As measured, Pt2Si (I4/mmm) at ambient pressure has a volume of 15.49 Å³/atom (diffraction). Pt<sub>2</sub>Si (space group #194) (pressurized to 3 GPa) was studied in PBE, where its volume per atom equals 14.9 Å³ per atom.

Pb<sub>8</sub>S<sub>3</sub>Se<sub>5</sub> (space group #10) was studied in LDA (remark: doubtful: it includes the strain energy of another functional's geometry), where its ΔE<sub>f</sub> equals -0.53 eV/atom.

Within PET-OMat-S (machine-learned potential), TaWTi2Si4 (space group Pmm2) (+1% biaxial strain in the (100) plane) is found to have a volume per atom of 15.3 Å³ per atom.

A sheet of Bi2Al2As3Br3 was studied in HSE06@PBE, where its calculated band gap E<sub>g</sub> equals 1.50 eV.

Within HSE06, a freestanding sheet of Pb<sub>4</sub>S<sub>2</sub>SeTe is found to have a calculated band gap E<sub>g</sub> of 1.56 eV.

Within PBEsol, SrPbTi2O6 (space group Fm-3m) is found to have a lowest zone-center optical phonon frequency (negative if imaginary) of -122.9 1/cm.

As measured, Si (Fd-3m) has a volume of 20.02 Å³/atom (298 K, diffraction). Si (space group #221) (initialized in the R-3m phase) was studied in LDA, where its volume per atom equals 15.7 Å³ per atom.

Within PET-OMat-S (machine-learned potential), Co<sub>4</sub>FeCrGe<sub>2</sub> (space group #166) is found to have an elastic stiffness constant C<sub>44</sub> of 65.37 GPa.